r2SCAN gives MgZnO2 in P4/nmm (4 + 4 superlattice) a density of 5.304 g/cm³, a mean distance to the nearest neighbour of 2.100 Å, a lattice constant a of 2.995 Å, a lattice constant c of 16.99 Å, a mean distance from Mg to its 6 nearest neighbours of 2.109 Å and a mean distance from Zn to its 6 nearest neighbours of 2.131 Å.
AM05 gives AlGe2NiSr in I4mm a volume of 18.8 Å³/atom.
r2SCAN predicts that SrTiO3 (strontium titanate) in R-3 (+3% (10-10) biaxial strain, out-of-plane dimension fixed) has a mean distance to the nearest neighbour of 2.009 Å, a shortest distance from Ti to its first shell of neighbours of 1.894 Å and a longest distance from Ti to its first shell of neighbours of 2.158 Å.
PET-OMat-S (machine-learned potential) gives Y2Se3 (yttrium(III) selenide) in C2/m ((001)-plane biaxial strain: -1.5%) an energy relative to the unstrained cell of 3.494 meV/atom and a mean in-plane stress, positive in tension of -1.305 GPa.
PBE0 predicts that T-yttrium niobate has a calculated smallest direct gap of 6.410 eV. Experimentally, YNbO4 (C2/c) has an optical gap of 4.1 eV (absorbance spectrum).
PBEsol predicts that zircon-type ScVO4 in I41/amd has a volume of 11.6 Å³/atom. In experiments on ScVO4 (I41/amd), the volume is 11.79 Å³/atom (296 K, diffraction).
HSE06 gives MgS2Te2Zn3 in C2 a calculated band gap of 2.61 eV.
HISS predicts that Pb4SiSn5 in R3m has a density of states within about 0.2 eV of the Fermi level of 0.103 states/eV per atom.